Formula  Space group  System  Functional  Remark  Result  observed
PtCu2Al  Pmm2  -  DFT (PBEsol)  -  Poisson's ratio (Voigt–Reuss–Hill average) 0.341; isotropic aggregate V_P 4.848 km s⁻¹; aggregate shear-wave velocity V_S 2.384 km s⁻¹; θ_D from elastic constants 339.6 K  -
F6NaRb2Rh  Fm-3m  -  DFT (LDA)  -  cell volume per atom 14 Å3/atom  volume = 15.31 Å³/atom (diffraction)
La3RuZn2  P4/mmm  under biaxial strain of -0.8% in the (001) plane  DFT (PBEsol)  -  min. optical phonon freq. at Γ (imag. as negative) 43.59 1/cm  -
BaGa4Si3  P4/mmm  at the lattice parameters of BaGa4Al3  SG4  -  DOS near E_F (about ±0.2 eV) 0.348 states/eV per atom  -
AgCl6Ta  R-3  under biaxial strain of +1.5% in the (0001) plane  DFT (r2SCAN)  -  min. optical phonon freq. at Γ (imag. as negative) 44.12 1/cm  -
B3N2P  Imm2  -  DFT (r2SCAN)  -  formation enthalpy -0.6 eV/atom  -
MnTe  I-4m2  -  DFT (r2SCAN)  -  cell volume per atom 31 Å3/atom  MnTe (P63/mmc): volume = 25.25 Å³/atom (diffraction)
Cu2MgPbTe4  I-42m  -  DFT (LDA)  without LO-TO splitting  highest-frequency Γ mode without LO–TO splitting 284 1/cm  -